Calculations on Na2Be2O3 (001) [P2_1/c] (4.9 Å thick layer) with HSE06@PBE yield an electron affinity of 1.53 eV.
With DFT-PBEsol, we obtain for Ta replacing Ti (Ta_Ti) (site 2 of 2) in CuFeTi2O6 [R3] (1/8 substitution) a lattice constant a of 5.065 Å, a lattice constant c of 13.89 Å, a mean distance from the doped site to its 6 nearest neighbours of 1.992 Å and a change in volume per atom of 1.545 %.
Calculations on β-Nb2C with optB88-vdW yield an energy of formation of -0.57 eV/atom. Measurements on Nb2C (Mo2C type, hexagonal, P63/mmc) find a formation enthalpy of -190 kJ/mol (298 K).
Calculations on Na2BiSbO6 [R3] with AM05 (remark: doubtful: it includes the strain energy of another functional's geometry) yield an energy of mixing from NaSbO3 and NaBiO3 in the R-3 structure of 1.637 meV/atom.
Calculations on a freestanding sheet of 1T-TaS2 [P-3m1] (1-layer-thick film) with r2SCAN+D3(BJ) yield a work function of 5.11 eV. Experimentally, TaS2 (P-3m1) has a work function of 5.2 eV.
Calculations on Li3TlTeSe2 [P4/mmm] with DFT-PBE yield an energy of formation of -0.61 eV/atom.
With DFT (LDA), we obtain for a neutral N vacancy (V_N) (site 6 of 6) in ordered YSc1.5In0.5N3 [Pm] (36 atoms per supercell, pure elements as reference) (remark: doubtful: it includes the strain energy of another functional's geometry) a defect formation energy of 3.65 eV.
With DFT-PBE, we obtain for NbWGe2Si2 (010) [Amm2] (9.4 Å thick layer) a density of states within about 0.2 eV of the Fermi level of 0.576 states/eV per atom.
With DFT-PBE, we obtain for Rh substituting for Fe in CoFe [R-3m] (1 in 16) (remark: doubtful) a net spin moment of the cell of 64.97 μB.
With DFT (LDA), we obtain for a sheet of SnGeBi2Sb2Se8 (remark: doubtful) a work function of 5.58 eV.
Calculations on a neutral Al antisite on the Sb site (Al_Sb) (next to 3 Al and 1 Ga) in ordered Ga0.4Al0.6As0.6Sb0.4 [P1] (supercell size: 30 atoms) with DFT-PBE (remark: doubtful: the moment doesn't fit the electron count, so bands are partly filled on this k-mesh) yield a net spin moment of the cell of 0.667 μB and a largest spin moment on one atom of 0.060 μB.
With DFT-PBE, we obtain for the (11-20) surface of Ti2NP [R-3m] (9.5 Å film) a work function of 4.02 eV.
With DFT (r2SCAN), we obtain for a neutral W vacancy (V_W) in WSSe [P-3m1] (supercell size: 24 atoms) (remark: doubtful: the moment doesn't fit the electron count, so bands are partly filled on this k-mesh) a net spin moment of the cell of 1.125 μB and a largest spin moment on one atom of 0.173 μB.
With DFT (r2SCAN), we obtain for the (010) surface of YPb2TaO6 [Amm2] (6.2 Å film) an electron affinity of 2.02 eV.
Calculations on Ti2VC3 [Immm] with DFT-PBEsol yield a mean distance from V to its 6 nearest neighbours of 2.100 Å.
Calculations on Nb substituting for W (site 2 of 2) in MgZnW2O8 [P2] (1 in 4) with DFT-PBE yield a net spin moment of the cell of 0.999 μB and a largest spin moment on one atom of 0.114 μB.
Calculations on the (11-20) surface of ZrNbN2 [P-6m2] (4.6 Å film) with AM05 yield a work function of 3.11 eV.
With DFT (r2SCAN), we obtain for a freestanding sheet of BiSbSeTe2 [P2/m] (1-layer-thick film) (remark: doubtful: it includes the strain energy of another functional's geometry) an energy of formation of -0.25 eV/atom.
Calculations on a neutral Mg vacancy (V_Mg) (site 2 of 3) in Mg5ZnO6 [Cmmm] (24 atoms per supercell, pure elements as reference) with MACE-MPA-0+D3(BJ) (machine-learned potential) yield a defect formation energy of 7.68 eV.
With PBE+D3(BJ), we obtain for β-Ge3N4 [P63/m] a theoretical widest gap near the Fermi level of 2.208 eV and a theoretical gap between filled and empty levels of 2.208 eV.
With DFT-PBE, we obtain for a neutral Cu interstitial in SnGe4SiN8 [Pm] (28-atom cell) a theoretical widest gap near the Fermi level of 0.869 eV and a theoretical gap between filled and empty levels of 0.000 eV.
With DFT-PBE, we obtain for the (010) surface of MgCdZn2O4 [Cm] (8.4 Å film) an ionization energy of 5.80 eV.
With DFT-PBEsol, we obtain for the (10-10) surface of Ca3Ag3P2As [P-62m] (6.0 Å film) a mean distance to the nearest neighbour of 2.650 Å, a distance between the film's outermost nuclei of 4.969 Å and a shortest distance between two atoms of 2.511 Å.
With DFT-PBEsol, we obtain for Si substituting for Al (next to 12 Al) in ZnAl2 [P-3m1] (1 in 16) a density of states within about 0.4 eV of the Fermi level of 0.361 states/eV per atom.
Calculations on the (0001) surface of α-Ga2O3 [R-3c] (4.5 Å film) with PBE+D3(BJ) (remark: doubtful: it includes the strain energy of another functional's geometry) yield a surface energy of 1.29 J/m2.
Calculations on ordered Cs0.5K0.5 [Pm-3m] with DFT-PBEsol yield a volume of 88.2 Å³/atom.
Calculations on a neutral As antisite on the Sb site (As_Sb) (site 2 of 2) in ordered GaAs0.25Sb0.75 [Amm2] (32 atoms per supercell, pure elements as reference) with PET-OMat-S (machine-learned potential) yield a defect formation energy of -0.29 eV.
Calculations on Y substituting for Hf in Li6Hf2O7 [C2/c] (1 in 4) with DFT-PBE yield a net spin moment of the cell of 0.936 μB and a largest spin moment on one atom of 0.204 μB.
With DFT (LDA), we obtain for a freestanding sheet of BiSbS3 [R3m] (1-layer-thick film) a cleavage energy of 0.29 J/m2.
Calculations on a freestanding sheet of Nb2W3S5Se5 [Cm] (2 ML) with optB88-vdW (remark: doubtful) yield a density of states at the Fermi level of 0.314 states/eV per atom.
Calculations on a freestanding sheet of In6Te3SeS2 with r2SCAN+D4 (remark: doubtful: it includes the strain energy of another functional's geometry) yield an energy of mixing from In3Se2S and In3Te2S as such sheets of -2.078 meV/atom.
With PBEsol+D3(BJ), we obtain for LaAgF4 [R-3m] an elastic constant C33 of 71.28 GPa, an elastic constant C44 of 16.22 GPa, a Poisson's ratio (Hill average) of 0.353, a longitudinal speed of sound in a polycrystal of 4.223 km/s, a transverse speed of sound in a polycrystal of 2.012 km/s and an elastic Debye temperature of 269.6 K.